Computed values

CaMgP₂Se₆ (R3), freestanding sheet, 4 layers | MGGAC | calculated band gap E_g 3.0 eV
Pt₂AgZn₂ (P4/mbm) | rev-vdW-DF2 | calculated band gap E_g 0.0 eV
Hg₄Zn₅CdS₆Te₄ (Cm) | HSE06 hybrid DFT | calculated band gap E_g 0.0 eV
NaAuO₂ (sodium aurate) (Cmcm), (100) facet, 9.0 Å film | HISS | calculated band gap E_g 3.3 eV
(110) Sc₅CoGa₄ surface (P4/mmm), 9.1 Å film | HSE06 hybrid DFT | calculated band gap E_g 0.0 eV
MgY2Ga2 (P4/mbm), (100) surface, 7.3 Å film | HSE06 hybrid DFT | calculated band gap E_g 0.0 eV
AuIn (P63/mmc) | TM | calculated band gap E_g 0.0 eV [expt.: AuIn (phase not stated): band gap = 0 eV (a metal, no gap)]
(101̄0) Ni₃Cu₅In₄ surface (P3̄m1), 3.7 Å film | r2SCAN+rVV10 | calculated band gap E_g 0.0 eV
MgFe6Ge4 (R-3m), (0001) surface, 13.0 Å film | PBEsol+DMFT | calculated band gap E_g 0.0 eV
KBiSSe (R3m) | rMS-RPBEl | calculated band gap E_g 1.5 eV
YAgSSe (P2₁) | DFT (PBEsol) | calculated band gap E_g 1.0 eV
(112̄0) RaGaAs surface (P3m1), 13.1 Å film | HSE06 hybrid DFT | calculated band gap E_g 0.4 eV
rock-salt ScN (Fm-3m) | M06-SX | calculated band gap E_g 1.2 eV [expt.: band gap = 0.9 eV]
KBr2 (C2/m), (010) surface, 7.4 Å film | TASK | calculated band gap E_g 2.7 eV
(100) PtPb₂ surface (I4/mcm), 7.0 Å film | DFT (PBEsol) | calculated band gap E_g 0.0 eV
Hf₄InC₂Sb (P6̄m2) | HSEsol | calculated band gap E_g 0.0 eV
Sr₇PbO₈ (Fm3̄m) | rev-vdW-DF2 | calculated band gap E_g 2.8 eV
(001) WNiSi surface (Pnma), 13.9 Å film | r2SCAN+rVV10 | calculated band gap E_g 0.0 eV
Pt3Sn (P63/mmc), (0001) surface, 9.2 Å film | HSE12s | calculated band gap E_g 0.0 eV
Ca₃Al₂Si₂ (Immm) | r2SCAN+rVV10 | calculated band gap E_g 0.0 eV
RhAsTe (P213) | DFT-LDA | calculated band gap E_g 0.5 eV
Sr2NiCu (R3m), (11-20) surface, 4.2 Å film | WC | calculated band gap E_g 0.0 eV
PdAu4Ag4 (I4/mmm) | r2SCAN+D3(BJ) | calculated band gap E_g 0.0 eV
(110) Mo₃Cr₄ surface (I4/mmm), 4.2 Å film | HSE06 hybrid DFT | calculated band gap E_g 0.0 eV
Cu2Ga4P2SeS3 (C2) | DD-RSH-CAM | calculated band gap E_g 1.8 eV
(001) BaAsF surface (Cmcm), 10.8 Å film | HSE06 hybrid DFT | calculated band gap E_g 0.0 eV
PdAgZnIn (F4̄3m) | DFT (PBEsol) | calculated band gap E_g 0.0 eV
Sr2SnS3 (C2/c), (110) surface, 10.8 Å film | DFT (PBEsol) | calculated band gap E_g 2.1 eV
ScIrCoGa (F-43m), (110) surface, 12.9 Å film | r2SCAN meta-GGA | calculated band gap E_g 0.0 eV
(101̄0) hexagonal triberyllium dinitride surface, 9.8 Å film | N12-SX | calculated band gap E_g 4.0 eV [expt.: Be3N2 (Ia-3): band gap = 3.8 eV (film, ellipsometry)]
(100) Ga₃Al₂Sb₅ surface (C2), 4.8 Å film | SOGGA (remark: doubtful: the gap is so narrow that the bands may be crossed or inverted) | calculated band gap E_g 0.1 eV [expt.: Al0.4Ga0.6Sb (alloy, F-43m): band gap = 1.16 eV (300 K, cast ingot, p-type 8.6e17 to 2.8e18 cm-3, optical)]
BiSbSe₂Te (P2₁/m) | LAK | calculated band gap E_g 0.8 eV [expt.: BiSbSe2Te (phase not stated): band gap = 0.3 eV (single crystal, approximate, bulk gap of topological insulator)]